Simulation summary

With r2SCAN+rVV10, we obtain for BiC in P2, monoclinic a volume of 21.7 Å³/atom.

With DFT-r2SCAN, we obtain for B3WZr in Cmcm, orthorhombic a volume of 11.5 Å³/atom.

Experimentally, As2Te3 (C2/m) has a volume of 28.35 Å³/atom (300 K, diffraction). Calculations on diarsenic tritelluride in P2_1/m, monoclinic (spin polarisation off) with r2SCAN+rVV10 yield a volume of 28.5 Å³/atom.

Calculations on ordered Ga0.5Al0.5I2 in P2_1/c, monoclinic with DFT-HSE06 yield a volume of 46.5 Å³/atom.

Calculations on SiB2P2 in I41md with DFT-r2SCAN yield a volume of 13.1 Å³/atom.

Calculations on NbScSe4 in P3, trigonal with r2SCAN+rVV10 yield a volume of 24.1 Å³/atom.

Calculations on Ge2TaO6 in P21/c with DFT-r2SCAN yield a volume of 11.1 Å³/atom.

Calculations on C3Cr5Mg2 in R3m, rhombohedral with DFT-r2SCAN yield a volume of 12.5 Å³/atom.

When Mo2N (I41/amd) is measured, the volume is 11.76 Å³/atom (diffraction). Calculations on Mo2N in P63/mmc with DFT-r2SCAN yield a volume of 12.0 Å³/atom.

With r2SCAN+U, we obtain for ScCrF5 in P21/m a volume of 14.9 Å³/atom.

Calculations on AsLa5Ni2 in I4/mcm, tetragonal with DFT-r2SCAN yield a volume of 26.5 Å³/atom.

Experiment gives VPO5 (Pnma) a volume of 11.87 Å³/atom (diffraction). With DFT-r2SCAN, we obtain for oxovanadium(V) phosphate in P-1, triclinic a volume of 12.6 Å³/atom.

Calculations on AlMg2NaS4 in I-4, tetragonal with r2SCAN+rVV10 yield a volume of 22.6 Å³/atom.

Calculations on LiBaSr2Sc2GaAs2O5 in I-4m2 with DFT-r2SCAN yield a volume of 16.8 Å³/atom.

With DFT-r2SCAN, we obtain for Cu5O4Y in P2/c, monoclinic a volume of 13.9 Å³/atom.

Calculations on ilmenite-type calcium metaplumbate with r2SCAN+rVV10 yield a volume of 14.3 Å³/atom.

Calculations on CaLi2Sb2Te3Ti3 in R3m, rhombohedral with DFT-r2SCAN yield a volume of 24.3 Å³/atom.

With r2SCAN+rVV10, we obtain for Cu2Ta2Se5 in P2 a volume of 21.8 Å³/atom.

With r2SCAN+rVV10, we obtain for PtSe4Y2 in P4/mmm, tetragonal a volume of 24.2 Å³/atom.

Calculations on HgSe2S4 in C2 with DFT-r2SCAN yield a volume of 26.9 Å³/atom.

Calculations on BiCl5Sn in P-1, triclinic with r2SCAN+rVV10 yield a volume of 25.8 Å³/atom.

With r2SCAN+U+rVV10, we obtain for Ni2O5Sn in C2/c, monoclinic a volume of 10.4 Å³/atom.

Calculations on Co3NbP2 in P2_1/m, monoclinic with r2SCAN+rVV10 yield a volume of 11.6 Å³/atom.

With DFT-r2SCAN, we obtain for Fe3Ni8 in C2/m, monoclinic a volume of 10.9 Å³/atom.

Calculations on S3Sb3Se in P-1, triclinic with r2SCAN+rVV10 yield a volume of 27.6 Å³/atom.

Calculations on C69N4 in R3, rhombohedral with r2SCAN+rVV10 yield a volume of 8.7 Å³/atom.

With r2SCAN+U, we obtain for BCoO6W in P1, triclinic a volume of 10.1 Å³/atom.

With DFT-r2SCAN, we obtain for BLa2N3Zn2 in Pmmn, orthorhombic a volume of 14.9 Å³/atom.

Calculations on Ga2N in R-3m, rhombohedral with DFT-r2SCAN yield a volume of 14.2 Å³/atom.

With r2SCAN+rVV10, we obtain for Cu2FPS4Sn in P2_1/c, monoclinic a volume of 18.6 Å³/atom.

Calculations on Ti2MnNiGe2 in P21/m with r2SCAN+rVV10 yield a volume of 14.2 Å³/atom.

Calculations on O5SiSnZn in Pnma, orthorhombic with r2SCAN+rVV10 yield a volume of 12.4 Å³/atom.